First-principles data

[r²SCAN] CrFe4(110) slab in Fmmm: surface energy γ = 2.71 J/m^2
[DD-RSH-CAM] Pb3(PO4)2 in C2/c: computed fundamental gap at the DD-RSH-CAM level = 6.17 eV
[HSE] chalcopyrite CuGaSe2: computed lowest direct bandgap = 1.35 eV, computed E_gap with SO coupling = 1.28 eV [measured: band gap 1.67 eV (chalcopyrite), band gap 1.68 eV (chalcopyrite, 300 K)]
[evGW0 from r²SCAN] ZnIn2SnSb4 in I-42m: evGW0 direct band gap = 0.57 eV
[r²SCAN+rVV10] tetragonal TlInTe2: magnetic moment = 0.00 Bohr magnetons per atom
[r²SCAN] alpha-TiO in C2/m: compression modulus = 207 GPa
[r²SCAN] Zr2AlC MAX phase in P63/mmc, single gallium impurity atom: E_sol(Ga) at the solubility limit = 0.11 eV, Ga-induced volume change per dopant atom = -0.6 Å3
[r²SCAN+rVV10] SrCaGe in Pnma: crystal density = 3.68 g cm⁻³, decomposition energy ΔEd (compound minus competing phases) = -32 meV/atom, cohesion energy = 3.48 eV atom⁻¹
[r²SCAN] AgSbN2 in I-42d: heat of formation = 0.63 eV atom⁻¹
[HSE] CaTeO3 in P21: computed lowest direct bandgap = 4.42 eV
[a learned potential, on slabs that it relaxed and DFT didn't] FeSb2O6 in P42/mnm, face: (0 0 1): mean surface energy γ of the equilibrium morphology (slabs relaxed by ML force field, not by DFT) = 1.25 J/m^2, area fraction of the dominant facet family in the Wulff shape (MLIP-relaxed slabs, no DFT relaxation) = 39 %, flatness of the Wulff construction from slabs optimized with a machine-learned interatomic potential and not with DFT = 1, elongation of the Wulff construction from slabs optimized with a machine learning interatomic potential but not with DFT = 1.13, Wulff shape sphericity (MLIP-relaxed slabs, no DFT relaxation) = 0.94, relative area of the {001} form in the equilibrium morphology (slabs optimised with a machine-learning force field, not by DFT) = 12.1 %
[G0W0 with the Wannier-Mott model (from r²SCAN)] monoclinic PdSe2 (remark: with the binding by the Wannier-Mott model): computed optical bandgap at the G0W0/BSE level = 0.34 eV, G0W0-BSE energy of the first direct exciton = 0.40 eV [measured: PdSe2 (distorted pyrite-type orthorhombic, Pbca): band gap 0.4 eV]
[HSE] Ta2W2O11 in R-3m: computed bandgap energy = 4.33 eV
[GGA-PBEsol] YHfSn in I4/mmm: mean atomic volume = 24.8 Å3/atom
[r²SCAN+rVV10] Cu2MgSiSe3S in Pmn21: computed bandgap energy = 1.60 eV
[r²SCAN] Nd2O3 in P-3m1: high-frequency dielectric constant ε∞ (r2SCAN) = 4.39
[r²SCAN] MgZn7In8P8S8 in P1, (13-1) surface: surface energy γ = 0.58 J/m^2
[py-sc-fermi, on r²SCAN's energies with HSE06's band edges] wolframite-type MgWO4 in P2/c, put: Na, on: Mg, density: 19, kelvin: 700, level: hse06-edges, depth: 1.5 (remark: with a chosen level of 1.5 eV): log₁₀ of the hole density p (cm⁻³) at 700 K = 8.6, Fermi energy EF above the valence band maximum at 700 K = 1.76 eV
[HSE] CaV2O5 in Pmmn: computed bandgap energy = 3.36 eV
[r²SCAN] Fe5Ga3Ge2(201) slab in C2/m: surface energy γ = 0.96 J/m^2
[r²SCAN] LaB2O4Cl in P-1: mean atomic volume = 13.5 Å3/atom [measured: volume 13.53 Å³/atom (diffraction)]
[r²SCAN] 10H-ZnS: crystal density = 4.13 g cm⁻³, decomposition energy ΔEd (compound minus competing phases) = -599 meV/atom, cohesion energy = 3.19 eV atom⁻¹ [measured: ZnS (phase not stated): density 4.09 g/cm³ (300 K); ZnS (zinc blende, F-43m): cohesive energy 609 kJ/mol]
[PBE0] Sr3LaMg8(PO4)8 in P3: computed bandgap energy = 1.56 eV
[r²SCAN] UCoSn(11-21) slab in P-62m (remark: on the CoSn side of (11−21), with the saddle 0.47 eV below the gas): kinetic barrier to dissociative adsorption of H2O gas with the r2SCAN meta-GGA = 0.00 eV